DFT results

With LDA, we obtain for Bi2O2Se in I4/mmm (at 4.5 GPa) an average electron effective mass of 0.16 m_0. In experiments on Bi2O2Se (I4/mmm) at ambient pressure, the electron mass is 0.37 m_e (along c).
With PET-OMAD-S (machine-learned potential), we obtain for fluorite-type ScH2 in Fm-3m ((001) biaxial strain, ε = +3%) (remark: without LO-TO splitting) a highest Γ-point phonon frequency of 1163 cm^-1.